{"formula": "rhombohedral perovskite cesium tribromogermanate", "xc": "revTPSS", "unit-cell parameter a [angstrom]": 7.958, "length of lattice vector c [angstrom]": 10.007, "lab value": "a = 7.899, c = 9.998 Å (powder X-ray diffraction)"}
{"formula": "B33 ZrPt", "xc": "BLYP", "ΔE_f [eV per atom]": -1.21, "lab value": "formation enthalpy -190 kJ/mol"}
{"formula": "alpha-bismuth iron oxide", "xc": "r²SCAN+D4", "cell volume per atom [A^3/atom]": 12.3, "lab value": "volume 12.47 Å³/atom (295 K, diffraction)"}
{"formula": "Lu₅Sn₃", "sg": "P6₃/mcm", "xc": "AM05", "ΔE_f [eV per atom]": -0.70}
{"formula": "cobalt diphosphide (CoP₂)", "sg": "P2₁/c", "xc": "PBE+D3", "cell volume per atom [A^3/atom]": 12.7}
{"formula": "potassium red bronze (KMo₃O₉)", "xc": "HSE", "computed bandgap energy [eV]": 1.12}
{"formula": "inverse spinel ferrous orthotitanate", "sg": "Imma", "xc": "PBE0", "computed E_g^dir [eV]": 2.22, "lab value": "Fe2TiO4 (Fd-3m): band gap 2.12 eV"}
{"formula": "pyrite-type MnSe2", "sg": "Pa-3", "xc": "r²SCAN", "ΔE_f [eV per atom]": -0.63, "lab value": "formation enthalpy -180.5 kJ/mol (298 K)"}
{"formula": "AsSeI", "sg": "P2₁/c", "case": "based on the r²SCAN-rVV10 crystal structure", "xc": "G0W0 from PBE", "computed E_g^dir [eV]": 2.12}
{"formula": "Rb₂Zn₃(SeO₃)₄", "sg": "P2₁/c", "case": "geometry: r2SCAN", "xc": "B3LYP", "computed bandgap energy [eV]": 5.98}
{"formula": "Nd₁₀OSe₁₄", "sg": "I4₁/acd", "xc": "optB86b-vdW", "unit-cell parameter a [angstrom]": 15.638, "length of lattice vector c [angstrom]": 20.668, "lab value": "a = 15.598, c = 20.629 Å (293 K, diffraction)"}
{"formula": "hexagonal Sc₃In", "sg": "P6₃/mmc", "xc": "r²SCAN", "binding energy per atom relative to free atoms [eV per atom]": 4.00}